MoN<sub>2</sub>Zr [Pnma, No. 62] / PBEsol+DMFT at 600 K / DMFT magnetic-ion character of the band-edge states (lesser of the two edge values, 0 if there is no gap or a broad band defines it): 0.00 %
Gd<sub>2</sub>Ge<sub>2</sub>O<sub>7</sub> [P1, No. 1] / r²SCAN (remark: the magnetic order is undecided) / maximum on-site magnetic moment: 6.88 μ_B / saturation magnetization: 0.00 T / energy of the lowest non-ferromagnetic order relative to the ferromagnetic state: -1 meV per magnetic atom
Ni2InSbO6 [R3] / PBEsol+DMFT at 600 K / DMFT magnetic-ion character of the band-edge states (lesser of the two edge values, 0 if there is no gap or a broad band defines it): 0.00 %
B<sub>2</sub>Cu<sub>2</sub>Se<sub>3</sub>Te (11-1) [C2, No. 5] / r²SCAN / specific surface energy: 0.3 J/m2
AuGa [Pnma, No. 62] / LDA / V/N: 17 Å^3/atom [experiment: volume = 17.14 Å³/atom (diffraction)]
chalcopyrite As<sub>2</sub>CdSn (103) / r²SCAN / specific surface energy: 0.6 J/m2
calcium-ferrite-type CaGa<sub>2</sub>O<sub>4</sub> / r²SCAN / modulus of rigidity (G): 103 GPa / Young's modulus of elasticity: 260.9 GPa
Ba<sub>2</sub>CaP<sub>2</sub> [Ibam, No. 72] / diffusion Monte Carlo on cohesion (with LDA's fixed nodes, against r2SCAN+rVV10) / cohesive energy correction ΔE<sub>coh</sub> from diffusion quantum Monte Carlo: -0.35 eV per atom
M'-O<sub>4</sub>TaYb / HSE06 / calculated electronic band gap: 4.6 eV
CuPS [Pnma, No. 62] / r²SCAN (remark: the crystal is unstable) / energy to release solid elemental sulfur: 0.47 eV per S atom
Fe<sub>11</sub>MoY [Imm2, No. 44] / r2SCAN+DMFT at 600 K with a fixed double counting / DMFT magnetic-ion character of the band-edge states (lesser of the two edge values, 0 if there is no gap or a broad band defines it): 0.00 % / mean persistent Fe moment (DMFT): 1.22 μ_B
NiPt8 [I4/mmm], (211) surface / r²SCAN / workfunction: 5.2 eV
Hf<sub>3</sub>Zn<sub>5</sub> (111) [Cmcm, No. 63] / r²SCAN / workfunction: 4.3 eV
AsSbSe<sub>3</sub> [Pnma, No. 62] / r2SCAN+rVV10 / ΔH<sub>f</sub>: -0.2 eV per atom
LiVP2Se6 [C2] / r2SCAN+rVV10 / ΔH<sub>f</sub>: -0.6 eV per atom
AlCu<sub>2</sub>InSe<sub>4</sub> [I-4, No. 82] / HSE06 / ΔH<sub>f</sub>: -0.7 eV per atom